| Formula | Space group | System | experiment | Functional | Result |
|---|---|---|---|---|---|
| fluorite-type PtSn₂ | Fm-3m, #225 | - | volume 22.25 Å³/atom (diffraction) | RPBE | volume 23.9 Å³/atom |
| Cr₂AlNbS₆ | R3, #146 | - | - | PET-OMat-S (machine-learned potential) | elastic constant C44 51.84 GPa; Poisson's ratio (Hill average) 0.233; longitudinal speed of sound in a polycrystal 5.954 km/s; transverse speed of sound in a polycrystal 3.515 km/s; elastic Debye temperature 442.9 K |
| ordered Hf₀.₅Zr₀.₅Se₂ | P-4m2, #115 | - | - | RPBE | volume 24.7 Å³/atom |
| Ga₂AlAsSb₂ | Imm2, #44 | -3% (001) biaxial strain | - | r2SCAN meta-GGA | energy relative to the unstrained cell 16.36 meV/atom; mean in-plane stress, positive in tension -3.320 GPa |